PW91 predicts that B2NP in No. 160 has a calculated bandgap energy of 0.30 eV.

Experimentally, TiO2 (anatase, I41/amd) has a band gap of 3.3 eV (powder, UV-vis diffuse reflectance). HSE06 gives titanium dioxide in No. 62 a calculated bandgap energy of 4.49 eV.

GW (G0W0 from PBE) predicts that aluminum gallium chloride (AlGaCl6) in No. 5 has a calculated bandgap energy of 6.21 eV.

Experiment gives bulk AlSb (zincblende, F-43m) a band gap of 1.6 eV (0 K). HSE06@PBE gives the (110) surface of AlSb in F-43m (4.4 Å film) a calculated bandgap energy of 1.96 eV.

revPBE gives an atomically thin sheet of Y4C4I3Br a calculated bandgap energy of 0.00 eV.

PBEsol+D3(BJ) gives an atomically thin sheet of bismuth bromide in No. 12 (2-layer-thick film) a calculated bandgap energy of 2.78 eV.

PBE+D3(BJ) gives BiSbTe3 in No. 12 (remark: doubtful: the gap is so narrow that the bands may be crossed or inverted) a calculated bandgap energy of 0.04 eV.

GLLB-SC gives Bi4SeS3I4 in No. 6 a calculated bandgap energy of 3.07 eV.